First-principles data

## orthorhombic silicon(IV) sulfide, Se dopant on a Si site, sublattice concentration 1/12
r2SCAN+D3(BJ) results
substitution energy: 4.07 eV

## rhombohedral LaCuO3, Hf dopant on a La site, sublattice concentration 1/8
r2SCAN results
cell parameter a: 5.446 angstrom
c lattice constant: 13.38 angstrom
avg. dopant–NN distance (9 neighbors): 2.379 angstrom
atomic volume change ΔΩ/Ω0: 0.040 %

## BaSrCdAs2 (100) surface [Cmc21, #36], 4.5 Å thick
HSE06 results
mean NN distance: 2.780 angstrom
height difference between the highest and lowest nuclei in the film: 6.434 angstrom
shortest nearest-neighbor distance: 2.613 angstrom

## ordered Rb0.5Na0.5CdBi [P4mm, #99]
PET-MAD-S 1.6 (machine-learned potential) results
cell volume per atom: 34.0 A^3/atom

## Au8Ag3 (100) surface [C2/m, #12], 13.2 Å thick
HSE06 results
remark: doubtful: it includes the strain energy of another functional's geometry
specific surface energy: 1.01 J m-2

## MnFe2Al [I4/mmm, #139]
AM05 results
largest single-site spin moment (m_max): 2.169 μ_B

## La2RhSn4 [Amm2, #38]
LDA results
DOS within ~0.2 eV of EF: 0.529 states/eV per atom

## In3Ga3P2As4 [P1]
r2SCAN+D4+SOC results
computed widest DOS gap near the Fermi level EF: 0.228 eV
computed energy gap between occupied and unoccupied states: 0.228 eV

## NbSn2S6 [R-3, #148], atomically thin sheet, 2 layers thick
PBEsol results
remark: doubtful: the cells may differ in a second way, such as a distortion that only some of them made, so their differences needn't come from the stated change
WF: 6.07 eV

## SrAg4Ge2 [P2/m, #10], neutral O interstitial, 28-atom host supercell, chemical potentials taken from the elemental phases
PBEsol results
defect formation enthalpy ΔHf: -1.61 eV

## Pd3AgZn [C2/m]
r2SCAN+SOC results
DOS within ~0.2 eV of EF: 0.343 states/eV per atom

## wurtzite-stannite Cu2CdSiS4, Br dopant on a S site (site 2 of 3), sublattice concentration 1/16
HSE06 results
computed widest DOS gap near the Fermi level EF: 1.133 eV
computed energy gap between occupied and unoccupied states: 0.885 eV
total magnetic moment per cell: 1 μ_B
largest single-site spin moment (m_max): 0.270 μ_B
experiment: undoped Cu2CdSiS4 (Pmn21): band gap = 2.52 eV (powder, UV/Vis/NIR diffuse reflectance)